crystal; space group; case; observed; theory; remark; result
BiCsF6 (11-20) surface; R-3, no. 148; -; -; r²SCAN; -; ionization energy 10.03 eV
Zr3Y5N8; R-3m, no. 166; point defect P(i); -; r²SCAN; -; change of the cell's net moment with one P atom added 0.00 μB
wurtzite-derived TiZnN2; -; -; -; r²SCANh; -; "calculated least direct gap 3.83 eV; density 4.92 g/cm³; energy above competing phases -70 meV/atom"
chalcopyrite AlAgSe2; I-42d, no. 122; -; -; HSE06+D3; -; formation energy -0.70 eV per atom
MoV3O6; Ia-3, no. 206; -; -; r²SCAN+U; -; formation energy -2.37 eV per atom
GeSeCl2; Pnna, no. 52; -; -; r²SCAN+rVV10; -; formation energy -0.82 eV per atom
Pd4Ge (011) surface; P-1, no. 2; -; -; r²SCAN; -; work function 4.91 eV
V2MgO5; Cmcm, no. 63; -; -; r²SCANh; -; magnetic moment 0.00 μB per atom
Al5AgTe8; P-42m, no. 111; -; -; DD-r²SCANH with spin-orbit coupling; -; calculated band gap 1.93 eV
Y5S4; I4/m, no. 87; -; -; PBEsol; -; "density 4.78 g/cm³; energy above competing phases 14 meV/atom; states at Fermi level 0.52 per eV per atom"
TiRhSn; F-43m; neutral Ti vacancy, Ti-rich; -; r²SCAN; -; formation energy 2.65 eV
Al3Co7; C2/m, no. 12; -; -; r²SCAN; -; formation energy -0.29 eV per atom
Ti2Co12P7; P-6; -; -; r²SCAN; -; formation energy -0.65 eV per atom
CdNa2Cl4; Pbam, no. 55; -; -; r²SCAN; -; "density 3.02 g/cm³; energy above competing phases 5 meV/atom; cohesive energy 2.99 eV/atom"
Zr4O5N2; I4cm, no. 108; treated as non-magnetic; -; r²SCAN+rVV10; -; "density 5.90 g/cm³; cohesive energy 7.47 eV/atom"
Pb5Te4Se; R-3m; -; -; HSE06; -; calculated band gap 1.00 eV
Bi6Sr4O19; I23, no. 197; point defect Be(i); -; r²SCAN; -; "volume that one added Be atom takes up 7.9 Å³; change of the cell's net moment with one Be atom added 0.00 μB"
ZnIn2SnP4; I-4; -; -; the study of doping limits (r²SCAN+rVV10, against HSE06's band edges); -; "p-type doping limit above the valence-band top 0.33 eV; n-type doping limit below the conduction-band bottom 0.23 eV; lower doping limit 0.23 eV"
BeRb4P2; R-3m, no. 166; -; -; HSE06; -; calculated band gap 1.68 eV
IrSb2; P21/c; -; band gap 0.98 eV (polycrystal, from high-temperature transport measurements); r²SCAN; -; calculated band gap 0.56 eV
ZrCu4S4; I-42m, no. 121; -; -; HSE06; -; calculated band gap 2.82 eV
Ti2WO6; P-31m; -; -; r²SCAN; -; "shear modulus 125 GPa; Young's modulus 323 GPa"
LuLi3Cl6; C2, no. 5; -; -; DD-r²SCANH with spin-orbit coupling; -; excess of the least direct gap over the band gap by DD-r2SCANH 0.11 eV
CaMg28CoCr2O32; Fmm2; -; -; HSE06; the magnetic order is undecided; "largest atomic moment 3.04 μB; magnetisation 0.17 T; lead of parallel spins over the best other order 19 meV per magnetic atom"
Al2SiTe; P-4m2, no. 115; -; -; r²SCAN+rVV10; -; "density 3.32 g/cm³; energy above competing phases 49 meV/atom; cohesive energy 3.87 eV/atom"
Pd7Mg3As4 (20-1) surface; C2/m, no. 12; -; -; r²SCAN; -; surface energy 0.85 J/m²
AgC4N3; Ima2, no. 46; -; -; r²SCAN+rVV10; -; magnetic moment 0.00 μB per atom
GaFe2YC; Cmcm, no. 63; -; -; PBEsol; -; "largest atomic moment 1.24 μB; magnetisation 0.00 T; size of the spin polarisation at Fermi level 0.00 %; lead of parallel spins over the best other order -28 meV per magnetic atom"
Sn3CoAg8Te4S8 (111) surface; Fmm2, no. 42; -; -; r²SCAN+rVV10; -; surface energy 0.51 J/m²
GaZn2CuS4; I-4, no. 82; -; -; r²SCAN; -; bulk modulus 82 GPa
Cd3Tb; P63/mmc, no. 194; -; -; r²SCAN; -; "shear modulus 21 GPa; Young's modulus 56 GPa"
RhZr6Te2 (21-30) surface; P-62m, no. 189; -; -; r²SCAN; -; surface energy 1.42 J/m²